Calculated properties

## (001) LaNiAu2 surface [Cmcm, No. 63], d_slab = 15.0 Å
BLYP results
work function Φ: 4.1 eV

## (10-10) Zn6Se5Te surface [P31m, No. 157], d_slab = 18.1 Å
HSE06 results
computed lowest direct band-gap energy E_dir: 2.582 eV

## SnSSe, As substituting for S in a sheet, 1 in 12
HSE12 results
conduction band minimum below the vacuum level: 5.5 eV

## CsKZn2As2 [P-3m1], (11-20) surface, 10.5 Å film
HSE12 results
remark: doubtful: it includes the strain energy of another functional's geometry
γ_surf: 0.4 J/m2

## NbWMo2Si8 [I4/mmm, No. 139], neutral vacant Si site (next to 4 Mo, 5 Si and 1 W), 24-atom supercell
SCAN results
density of states within about 0.4 eV of the Fermi energy: 0.382 states/eV per atom

## Ra2IrNiO6 [Fm-3m, No. 225], neutral Ni interstitial, 30-atom supercell
HSE06 results
computed widest band gap in the vicinity of the Fermi level: 1.016 eV
computed energy of the lowest unoccupied state relative to the highest occupied state: 1.016 eV
total magnetization of the cell: 13 Bohr magnetons
maximum spin magnetic moment on a single atom: 1.783 Bohr magnetons

## (100) LiAgSO4 surface [I-4, No. 82], d_slab = 5.1 Å
MACE-MPA-0 (machine-learned potential) results
γ_surf: 0.3 J/m2

## Ti2ZnAl3, thin (100)-oriented layer, around 8 Å in thickness, indices relative to the ordered structure's axes, outermost Al exchanged for In
PBEsol results
density of states within about 0.2 eV of the Fermi energy: 0.670 states/eV per atom

## Y2MnNi4P3 [P-4m2, No. 115]
r2SCAN results
density of states within about 0.4 eV of the Fermi energy: 0.550 states/eV per atom
spin polarization P close to the Fermi level: -0.38 %
maximum spin magnetic moment on a single atom: 3.607 Bohr magnetons

## Ta5B2Si [Fmmm, No. 69]
r2SCAN results
a-axis length: 8.787 angstrom
unit-cell edge length b: 8.791 angstrom
cell parameter along the c axis: 11.55 angstrom

## MgZnSSe [Cm, No. 8], Al dopant on a Zn site (site 1 of 3), on 1 of 9 sublattice sites
vdW-DF2 results
remark: doubtful: it includes the strain energy of another functional's geometry
ΔE_sub: 0.5 eV

## (110) rutile MoO2 surface [P4_2/mnm, No. 136], d_slab = 6.9 Å
r2SCAN results
density of states within about 0.2 eV of the Fermi energy: 0.471 states/eV per atom

## (100) Pd3S surface [Cmcm, No. 63], d_slab = 11.0 Å
r²SCAN+SOC results
density of states within about 0.2 eV of the Fermi energy: 0.525 states/eV per atom

## (11-20) CaScPt2Ga2 surface [P-3m1, No. 164], d_slab = 4.4 Å
r2SCAN results
γ_surf: 1.3 J/m2

## Hf4GaN2 [P2_1/m, No. 11], neutral vacant Hf site (3-fold site), 28 atoms per supercell, pure elements as reference
SevenNet-0 (machine-learned potential) results
formation energy: 1.9 eV

## I [C2], Te substituting for I (site 3 of 4), 1 in 24
LDA results
total magnetization of the cell: 1 Bohr magnetons
maximum spin magnetic moment on a single atom: 0.502 Bohr magnetons

## MnCoGe [Pnma, No. 62]
PBEsol results
density of states within about 0.4 eV of the Fermi energy: 0.637 states/eV per atom
spin polarization P close to the Fermi level: -29.00 %
maximum spin magnetic moment on a single atom: 3.023 Bohr magnetons
experimental value: ordered moment = 3.54 μB (for Mn, 1.2 K, neutron powder diffraction)

## Mo2Zn [P-3m1], (10-10) surface, 19.1 Å film
MS1 results
remark: doubtful: it includes the strain energy of another functional's geometry
γ_surf: 3.2 J/m2

## GeSi7 [P-4m2, No. 115], Co dopant on a Si site (site 3 of 4), on 1 of 28 sublattice sites
LDA results
remark: doubtful: it includes the strain energy of another functional's geometry
ΔE_sub: 1.5 eV

## SrBe2PAs [I4mm]
PBEsol results
single-crystal elastic constant C13: 36.62 GPa
single-crystal elastic constant C33: 122.2 GPa
single-crystal elastic constant C44: 24.79 GPa
ν_H: 0.276
aggregate compressional wave velocity V_P: 5.428 km s⁻¹
polycrystalline shear wave velocity: 3.021 km s⁻¹

## HfZr3Bi4 [Pmmn], Sn substituting for Bi (site 1 of 3), 1 in 16
PBEsol results
density of states within about 0.4 eV of the Fermi energy: 0.600 states/eV per atom

## Ag7CuAu [Cm, No. 8]
r²SCAN+SOC results
density of states within about 0.4 eV of the Fermi energy: 0.255 states/eV per atom
energy relative to the composition-weighted average of Ag7Cu2 and Ag7Au2 in their C2/m forms: -0.855 meV/atom

## VSnS2Se2 [P-3m1], Sb substituting for Sn, 1 in 4
LDA results
density of states within about 0.4 eV of the Fermi energy: 0.515 states/eV per atom
spin polarization P close to the Fermi level: 40.53 %
total magnetization of the cell: 3.707 Bohr magnetons
maximum spin magnetic moment on a single atom: 0.973 Bohr magnetons

## Ta3W2Ru [P4/mmm, No. 123]
HSEsol results
computed bandgap: 0.0 eV